We ran mBJ on AsO6SrTa [P312, no. 149] and found that its m_e* is 0.89 m_0.

We ran hybrid DFT (HSE06) on CuNiPd4Sn2 [Pmmm, no. 47] and found that its bulk modulus K is 155 GPa.

We ran MS-PBEl on Cu2MnSe4Y [I-42m, no. 121] and found that its net magnetic moment μ is 0.50 μ_B/atom.

When Co3Sr [R-3m, no. 166] is calculated with HSE12s, the density of states within about 0.2 eV of the Fermi energy is 0.365 states/eV per atom, the degree of spin polarisation around E_F is -9.56 % and the largest single-site spin moment (m_max) is 2.084 μB.

When LaMnSn2Ti [I-4m2, no. 119] is calculated with DFT-PBEsol (remark: doubtful), the net magnetic moment μ is 0.38 μ_B/atom.

When Cs2SiZn [Cmcm, no. 63] is calculated with optB88-vdW, the E_form is -0.09 eV atom⁻¹.

When beta-Br3CsPb is calculated with DFT (r2SCAN), the cell volume per atom is 40.8 Å³/atom. In the lab, Br3CsPb (Pnma) shows a volume of 39.83 Å³/atom (diffraction).

When Fe2Mn3NiPt2 [Pmm2, no. 25] is calculated with DFT (LDA), the net magnetic moment μ is 2.06 μ_B/atom.